Computed values

At the GLLB-SC level, BeHgZnTe3 (Imm2) shows a computed minimum vertical band gap of 1.441 eV.
At the r²SCAN level, cubic As1 Ru1 V1 (No. 216) shows a formation energy per atom of -0.5 eV per atom.
At the MACE-MPA-0 (machine-learned potential) level, BaAuZn2 (R-3m) (on the lattice of BaPdZn2) (remark: without LO-TO splitting) shows a highest-frequency Γ mode without LO–TO splitting of 159 cm⁻¹.
At the GGA-PBEsol level, cubic Co2 Hf1 In1 (No. 225) shows a net spin moment of 0.3 μB/atom.
According to r²SCAN, orthorhombic Au1 Ca1 Li1 (No. 44) (at 3 GPa) has a lattice constant a of 4.411 Å, a lattice parameter b of 7.340 Å, a lattice constant c of 7.621 Å, a ρ of 6.567 g/cm³, an average nearest-neighbour interatomic distance of 2.750 Å and a minimum distance from Li to its nearest neighbors of 2.575 Å.
At the r2SCAN+rVV10 level, monoclinic In1 Ni4 Sb1 (No. 12) (on the lattice of Ni4AgSb) shows a computed energy gap of 0.0 eV.
According to GFN1-xTB (tight binding), beta-gallia (No. 12) (+1.2% biaxial strain in the (100) plane) has a ΔE vs. the undeformed cell of 1.216 meV per atom and a mean in-plane stress σ∥ (positive = tensile) of 1.426 GPa.
According to MS-B86bl, tetragonal Mn2P (dimanganese phosphide) (No. 129) (remark: not the ground state) has a net spin moment of 1.6 μB/atom.
When ZnTe (F-43m) is measured, the volume is 28.08 Å³/atom (diffraction). According to LDA, ZnTe (F-43m) has a volume of 27 A^3/atom.
According to GGA-PBEsol, orthorhombic Ga1 La5 (No. 65) (remark: doubtful: it relaxed to a cell whose proportions differ from the given one's by over 8%) has a computed energy gap of 0.0 eV.
At the HSE06 level, RbInC2O6 (R-3) (remark: doubtful) shows a me* of 0.83 mₑ.
At the HSE06+D3(BJ) level, 4Hb-TaS2 (P63/mmc) (+1% biaxial strain in the (0001) plane, other dimensions held) shows a computed energy gap of 0.0 eV.